DFT results

Ti3Mo2Pt(010) surface (Cmmm, no. 65), 13.2 Å thick; r²SCAN; N(E) within ~0.2 eV of E_F 0.999 states/eV per atom
Ga3Al4BN8 (Cm, no. 8), neutral Al monovacancy (V_Al) (site 2 of 3), supercell size: 32 atoms, reference: pure elements; SevenNet-l3i5 (machine-learned potential); E_f 8.37 eV
VTeI (P2_1/m, no. 11), freestanding sheet, 2 layers thick; MVS; maximum spin magnetic moment on a single atom 2.085 μB
LaSeO3F (P21/m), (001) surface, 20.1 Å film; r²SCAN+D3(BJ)-ATM; E_vac − E_CBM 1.22 eV
MoRu4Al3 (I4/mmm), neutral Ru-on-Mo antisite, 32-atom cell; DFT-LDA; N(E) within ~0.4 eV of E_F 0.605 states/eV per atom
SnGe4Si(100) surface (I-4m2, no. 119), slab thickness 4.1 Å, H-passivated; r²SCAN; calculated minimum direct energy gap 1.682 eV
ZrCo4Ge6(001) surface (I-42m, no. 121), 12.8 Å thick; SevenNet-l3i5 (machine-learned potential); surface energy 0.95 J m⁻²
Al5P3AsSb (R3m), Ge substituting for P (site 2 of 3), 1 in 12; GGA-PBEsol (remark: doubtful: the moment doesn't fit the electron count, so bands are partly filled on this k-mesh); net spin magnetic moment per cell 0.555 μB; maximum spin magnetic moment on a single atom 0.044 μB
RhPt2Zn (R-3m), (10-10) surface, 7.9 Å film; HISS (remark: doubtful: it includes the strain energy of another functional's geometry); surface energy 1.82 J m⁻²
Ba2SrIn (P4/mmm, no. 123), Sn-for-In substitution (Sn_In), 10% Sn substitution; r²SCAN; N(E) within ~0.4 eV of E_F 0.996 states/eV per atom
BeGeN2(110) surface (I-42d, no. 122), 5.9 Å thick; r²SCAN+SOC (remark: doubtful: it includes the strain energy of another functional's geometry); surface energy 2.28 J m⁻²
Ta2NbSi2 (P4/mbm, no. 127); WC (remark: doubtful: it includes the strain energy of another functional's geometry); ΔH_f -0.61 eV per atom
VMo2(001) surface (I4/mmm, no. 139), 13.8 Å thick; HISS; E_vac − E_F 3.91 eV
Eu2O2S(10-11) surface (P-3m1, no. 164), 11.9 Å thick; GGA-PBEsol; surface energy 1.36 J m⁻²
CsErS2 (R-3m, no. 166); HSE; maximum spin magnetic moment on a single atom 2.905 μB
Heusler HfPd2Sn(110) surface (Fm-3m, no. 225), 4.6 Å thick; r²SCAN; N(E) within ~0.2 eV of E_F 0.648 states/eV per atom
PdZn7 (Fm-3m), neutral Zn vacancy (next to 2 Pd and 10 Zn), 32-atom cell, Pd-rich; r²SCAN+rVV10 (remark: doubtful); E_f 0.21 eV
pyrite-type palladium dinitride (Pa-3, no. 205); PBEsol0; calculated E_gap 1.09 eV
IrBiS (P213); r²SCAN; cell parameter a 6.185 Å; vs experiment: a = 6.14 Å (single crystal, single-crystal X-ray diffraction)
BaCu2Si (R-3m), Ni substituting for Cu, 1 in 16; GGA-PBEsol; N(E) within ~0.4 eV of E_F 0.474 states/eV per atom
CsAuClF2 (C2/m, no. 12); GGA-PBEsol; Debye temperature (elastic) 92.02 K
yttrium monoaluminate (YAlO3) (Pnma, no. 62), Ba-for-Y substitution (Ba_Y), sublattice concentration 1/8; HSE; calculated width of the largest electronic gap close to E_F 6.193 eV; calculated E_gap (HOMO-LUMO) 0.264 eV; net spin magnetic moment per cell 1 μB; maximum spin magnetic moment on a single atom 0.245 μB
TaCrAlC (P-6m2, no. 187); DFT-LDA; net magnetization 0.06 μ_B/atom
PbSnSe2(101) surface (P4/nmm, no. 129), 8.0 Å thick; HSE; calculated minimum direct energy gap 1.303 eV